Computed values

When InSnO₃ [P3̄1m] is calculated with PBEsol, with HSE06's band energies, the acoustic-phonon resistivity share ρ_ac/ρ for electrons (nearest 5%) is 0.00 %, the momentum relaxation time τ_m of electrons is 30 fs, the μ_e (best axis, full e–ph matrix elements) is 210 cm²/(V s), the absolute value of the Seebeck coefficient S at n = 10¹⁸ cm⁻³ (n-type, same model) is 270 uV/K, the HSE06 electron DOS effective mass is 0.25 m_0 and the ab-plane electron mobility μ_e for tetragonal, trigonal or hexagonal symmetry is 210 cm²/(V s).
When Ag₃(SO₄)F [P4̄3m] is calculated with HSE06 hybrid DFT, the computed minimum vertical gap between the valence and conduction bands is 3.73 eV.
We ran r2SCAN, with independent particles on Cu₃Si [P6₃/mmc] and found that its extinction coefficient k of the film at 365 nm is 2.83 and its optical constant n of the film at a wavelength of 365 nm is 2.01.
We ran fully quasi-harmonic phonons in HSE06 (with r2SCAN's k-mesh correction) on CaHf₁₅O₃₁ [P1] and found that its directionally averaged coefficient of linear thermal expansion at 300 K from HSE06 within the full quasiharmonic approximation is 5.8 ppm/K.
When Na₂Ti₆O₁₃ [C2/m] (temperature: 300, mass of: Na, mass: 1.0) is calculated with Boltzmann equation in r2SCAN, with Na's mass set to 1, the relative coherence contribution to the lattice thermal conductivity at 300 K (BTE, r2SCAN, one element's mass changed) is 28.72 %, the 4-phonon to total scattering rate ratio τ_4ph⁻¹/τ_tot⁻¹ for heat-carrying modes with one element's mass rescaled (phonon BTE, r2SCAN, 300 K) is 17.3 %, the phonon mean free path at 50% cumulative lattice thermal conductivity at 300 K (BTE, r2SCAN, one element's mass changed) is 11.0 nm, the BTE-calculated LTC along the a axis at 300 K using r2SCAN with one element assigned a different mass is 2.05 W/m-K, the κ_l,b (300 K, BTE, r2SCAN, mass substitution on one element) is 3.67 W/m-K and the c-axis lattice thermal conductivity at 300 K from the Boltzmann transport equation in r2SCAN with the atomic mass of one element altered is 3.97 W/m-K.
We ran phonons alone in PBEsol, at 300 K on In₃Se₂ [R3̄m] and found that its electron mean free path at 300 K is 7.9 nm.
We ran HSE06 hybrid DFT on MnZrO3 [R3c] and found that its computed minimum vertical gap between the valence and conduction bands is 4.56 eV.
When Sr2GeSe4 [Ama2] is calculated with r2SCAN+rVV10, the total magnetic moment per atom is 0.00 μB/atom.
We ran r2SCAN meta-GGA on Sc₄C₅(201) [Pbam] and found that its WF is 2.90 eV.
We ran HSE06 hybrid DFT on RbMoSbO₆ [Ima2] and found that its computed energy band gap is 3.90 eV.
We ran r2SCAN meta-GGA on BaZnAsF [P4/nmm] (temperature: 300, grain: 23) and found that its r2SCAN-BTE phonon thermal conductivity at 300 K, maximised over all directions is 4.61 W/m-K, its κ_L (avg., isotopically pure, 300 K, r2SCAN-BTE) is 4.15 W/m-K, its four-phonon contribution to the total scattering rate of heat-carrying phonons at 300 K (BTE, r2SCAN) is 7.2 %, its r2SCAN BTE mean free path Λ_50 at 50% thermal conductivity accumulation at 300 K is 23.5 nm, its κ_L along a at 300 K (BTE, r2SCAN) is 4.61 W/m-K and its r2SCAN lattice thermal conductivity κ_L in the b direction at 300 K from the phonon Boltzmann equation is 4.61 W/m-K.
In the lab, Ga2O3 (β, monoclinic, C2/m) shows a formation enthalpy of -1089.1 kJ/mol. We ran HSE06 hybrid DFT on alpha-Ga₂O₃ and found that its formation energy per atom is -1.93 eV atom⁻¹.
When MgZnSi2P4 [I-4] is calculated with HSE06 hybrid DFT, the lattice thermal conductivity along the a axis at 300 K from the Boltzmann transport equation with HSE06 is 19.51 W/m-K, the lattice contribution to the thermal conductivity along b at 300 K (Boltzmann transport, HSE06 hybrid functional) is 19.51 W/m-K, the c-axis lattice thermal conductivity at 300 K from the Boltzmann transport equation with HSE06 is 19.57 W/m-K, the thermal-conductivity-weighted median phonon mean free path at 300 K from HSE06 BTE calculations is 328.7 nm, the isotropic average of κ_l at 300 K in the absence of isotopic disorder (HSE06 Boltzmann transport calculation) is 20.17 W/m-K and the relative weight of the four-phonon channel in the scattering of phonons that carry heat, from HSE06-based Boltzmann transport at 300 K is 5.7 %.
We ran HSE06 hybrid DFT on BaAu₂SiSe₄ [C222₁] (carriers: electrons) and found that its minimum vertical separation between the two lowest conduction bands near the CBM (HSE06, up to 5 eV) is 0.91 eV.
As measured, InAs (F-43m) has a volume of 27.79 Å³/atom (diffraction). When wurtzite InAs [P63mc] is calculated with HSE06+D3, the average volume per atom is 27.3 Å^3/atom.
We ran r2SCAN with spin-orbit coupling on ScHf2Ga3 [Imm2] and found that its Fermi-surface-averaged spin splitting in r²SCAN is 16 meV.
We ran strained cells' stresses (r2SCAN+rVV10) on CdIn₂Se₄ [I4̄2m] and found that its longitudinal modulus used as AMSET input is 57 GPa.
We ran r2SCAN meta-GGA on the (010) surface of VMn2Ge3 [Cmmm] and found that its surface energy per unit area is 1.31 J/m².
When Sr₂PtN₂ [I4/mmm] is calculated with r2SCAN+rVV10, the total magnetic moment per atom is 0.00 μB/atom.
We ran G0W0@r2SCAN+U on pseudobrookite-type FeTi₂O₅ (start: r²SCAN+U) and found that its G0W0(r2SCAN+U) quasiparticle gap is 1.20 eV, its spin-conserving E_g^dir (G0W0/r²SCAN+U) is 1.23 eV, its conduction-band-edge exchange splitting Δ_ex (G₀W₀/r²SCAN+U) is 0.00 eV and its exchange splitting of the valence band maximum from G₀W₀ on top of r²SCAN+U is 0.00 eV.
When Fe3Co4Ga [P4/mmm] is calculated with r2SCAN meta-GGA, the total magnetic moment per atom is 1.87 μB/atom.
We ran r2SCAN meta-GGA on the (130) surface plane of Zn₄Ge₂O₇(O₃) [Imm2] and found that its surface energy per unit area is 0.97 J/m².
We ran r2SCAN meta-GGA on BaMgIn₃ [I4̄m2] and found that its hyperbolic bandwidth is 0.00 eV, its chroma in the L*a*b* color space is 2, its CIELAB L* is 80, its a* is 1, its CIELAB yellow-blue coordinate b* is -2 and its lowest plasma energy ħω_p over all polarisations is 2.86 eV.
When LiMnVO₄(010) [Cmcm] is calculated with r2SCAN+U, the ionization potential is 6.92 eV.